Calculated properties

V2S5 (space group Cmmm) by DFT-PBE -> density of states within about 0.2 eV of the Fermi energy 0.515 states/eV per atom, spin polarization around the Fermi energy 15.06 %, maximum atom-resolved spin moment 0.633 μ_B, energy per atom referenced to the I4/mmm structure -54.18 meV/atom
aluminum tantalum silicide (AlTaSi2) (space group R3m, no. 160), P = 8 GPa by DFT-PBE -> density of states within about 0.2 eV of the Fermi energy 0.492 states/eV per atom, Fermi velocity averaged over the Fermi surface 3.656 10⁵ m/s
diamond-cubic Ge by PET-OMat-S (machine-learned potential) -> atomic volume 24.0 Å3/atom; vs experimental value: volume = 22.64 Å³/atom (298 K, diffraction)
europium indium silicide (EuIn2Si2) (space group P4mm, no. 99), cell parameters taken from CaIn2Si2 by DFT-PBEsol -> maximum atom-resolved spin moment 6.567 μ_B
Ge2BiSbTe5 (space group R3m, no. 160), -1.5% isotropic strain within the (0001) plane by rev-vdW-DF2 -> ΔE vs. the undeformed cell 3.661 meV/atom, avg. in-plane stress (+ = tension) -1.196 GPa
hafnium niobium nitride (HfNb2N3) (space group I4/mmm, no. 139), -2% axial strain in the [001] direction by PET-MAD-S 1.6 (machine-learned potential) -> ΔE vs. the undeformed cell 5.820 meV/atom, longitudinal stress in uniaxial tension (+) or compression (−) -8.654 GPa
cobalt platinum vanadium germanide (Co2Pt2VGe) (space group P-6m2, no. 187) by DFT-PBEsol (remark: doubtful) -> calculated density 13.09 g/cc, mean nearest-neighbour distance 2.424 Å, cell length a 4.205 Å, c 5.233 Å, mean bond length between the V site and its 11 nearest neighbours 2.617 Å
intermetallic IrCu3 (space group Pmm2, no. 25) by DFT-PBEsol (remark: doubtful) -> density of states within about 0.2 eV of the Fermi energy 0.702 states/eV per atom
Pb2SeTe (space group P4mm, no. 99), -0.5% axial strain in the [001] direction by DFT (LDA) -> lowest zone-center optical phonon frequency (negative if imaginary) -29.98 cm⁻¹
NaCl-type MoN by optB88-vdW -> atomic volume 10.4 Å3/atom; vs experimental value: MoN (P63mc): volume = 10.01 Å³/atom (diffraction)
Si4C3Ge (space group P63mc, no. 186) by rev-vdW-DF2 -> atomic volume 13.1 Å3/atom
PbGe3 (space group Cm) by PBE+SOC -> density of states within about 0.4 eV of the Fermi energy 0.160 states/eV per atom